DFT results

Crystal; Symmetry; System; experiment; Functional; Result
ordered MgIn0.75Ga0.25; P4/mmm; -; -; r²SCAN; "unit cell dimension a 3.207 Å; unit-cell parameter c 16.88 Å; mass density 4.891 g/cm3; average nearest-neighbor distance ⟨d_NN⟩ 3.062 Å"
Ge2NiRuSr; F222; -; -; r²SCAN; "unit cell dimension a 5.768 Å; lattice parameter b 5.771 Å; unit-cell parameter c 11.15 Å; mass density 7.025 g/cm3; average nearest-neighbor distance ⟨d_NN⟩ 2.572 Å; average distance from Ge to its 4 nearest neighbors 2.400 Å"
cubic antiperovskite Ca3OSn; -; (111)-plane biaxial strain: +0.75%; unstrained Ca3OSn (Pm-3m): a = 4.827 Å (single crystal, 295 K, single-crystal X-ray diffraction); HSE06; "unit cell dimension a 4.848 Å; mass density 3.716 g/cm3; average nearest-neighbor distance ⟨d_NN⟩ 2.623 Å; shortest Sn nearest-neighbour distance 3.417 Å; distance from tin to the furthest atom in its first coordination sphere 3.439 Å; strain perpendicular to the (111) plane -0.237 %"
Ti2ZrVGe2; P-4m2; -0.5% biaxial strain in the (001) plane; -; r²SCAN; "unit cell dimension a 3.704 Å; unit-cell parameter c 7.287 Å; mass density 6.365 g/cm3; average nearest-neighbor distance ⟨d_NN⟩ 2.619 Å; shortest Ge nearest-neighbour distance 2.618 Å; distance from germanium to the furthest atom in its first coordination sphere 2.748 Å"
RbScTe2; R-3m; -; -; r²SCAN; "unit cell dimension a 4.336 Å; unit-cell parameter c 25.35 Å; mass density 4.654 g/cm3; average nearest-neighbor distance ⟨d_NN⟩ 3.137 Å"
tin oxalate (SnC2O4); C2/c; -; a = 10.35, b = 5.49, c = 8.21 Å (powder X-ray diffraction, on the paper's own axes); r2SCAN+rVV10; "unit cell dimension a 10.26 Å; lattice parameter b 5.425 Å; mass density 3.680 g/cm3; average nearest-neighbor distance ⟨d_NN⟩ 1.391 Å; lattice parameter β (conventional cell) 124.8 deg"
Pd3Se2; R32; -; -; r²SCAN; "unit cell dimension a 6.459 Å; unit-cell parameter c 7.846 Å; mass density 8.386 g/cm3; average nearest-neighbor distance ⟨d_NN⟩ 2.544 Å; average distance from Se to its 6 nearest neighbors 2.553 Å"
Al4RhRu3; Cmmm; -; -; r²SCAN; "unit cell dimension a 5.966 Å; lattice parameter b 8.420 Å; unit-cell parameter c 4.214 Å; mass density 8.065 g/cm3; average nearest-neighbor distance ⟨d_NN⟩ 2.576 Å"
zinc-blende BeS; F-43m; -; a = 4.86 Å (sphalerite, powder), density 2.36 g/cm³ (cubic, 298 K); r²SCAN; "unit cell dimension a 4.873 Å; mass density 2.358 g/cm3; average nearest-neighbor distance ⟨d_NN⟩ 2.110 Å; shortest Be nearest-neighbour distance 2.110 Å; distance from beryllium to the furthest atom in its first coordination sphere 2.110 Å"
BaS3Sn; R-3c; -; BaS3Sn (monoclinic): density 4.14 g/cm³ (experimental); HSE06; "unit cell dimension a 7.236 Å; unit-cell parameter c 16.62 Å; mass density 4.657 g/cm3; average nearest-neighbor distance ⟨d_NN⟩ 2.667 Å"
Ni2W; Cmcm; -; -; r²SCAN; "unit cell dimension a 7.690 Å; lattice parameter b 4.479 Å; unit-cell parameter c 4.212 Å; mass density 13.79 g/cm3; average nearest-neighbor distance ⟨d_NN⟩ 2.520 Å"
TlSe-type InGaTe2; I4/mcm; at 4 GPa; -; r²SCAN; "unit cell dimension a 8.122 Å; unit-cell parameter c 6.628 Å; mass density 6.680 g/cm3; average nearest-neighbor distance ⟨d_NN⟩ 2.799 Å; shortest In nearest-neighbour distance 3.314 Å; distance from indium to the furthest atom in its first coordination sphere 3.419 Å"
LaLi2Se4Y; P2/m; -; -; r²SCAN; "unit cell dimension a 6.944 Å; lattice parameter b 4.180 Å; unit-cell parameter c 7.253 Å; mass density 4.691 g/cm3; average nearest-neighbor distance ⟨d_NN⟩ 2.875 Å; lattice parameter β (conventional cell) 110.4 deg"
Co3Al2Ge2; Immm; +1% biaxial strain in the (100) plane; -; r²SCAN; "unit cell dimension a 3.836 Å; lattice parameter b 4.033 Å; unit-cell parameter c 11.62 Å; mass density 6.946 g/cm3; average nearest-neighbor distance ⟨d_NN⟩ 2.380 Å; shortest Al nearest-neighbour distance 2.430 Å"
CaInMg; P4/nmm; under 3 GPa pressure; -; r²SCAN; "unit cell dimension a 4.378 Å; unit-cell parameter c 8.135 Å; mass density 3.816 g/cm3; average nearest-neighbor distance ⟨d_NN⟩ 3.048 Å; shortest Ca nearest-neighbour distance 3.209 Å; distance from calcium to the furthest atom in its first coordination sphere 3.944 Å"
InSSb3Te5; Cm; -; -; r2SCAN+D3(BJ); "unit cell dimension a 20.39 Å; lattice parameter b 4.194 Å; unit-cell parameter c 7.349 Å; mass density 6.115 g/cm3; average nearest-neighbor distance ⟨d_NN⟩ 2.856 Å; lattice parameter β (conventional cell) 96.28 deg"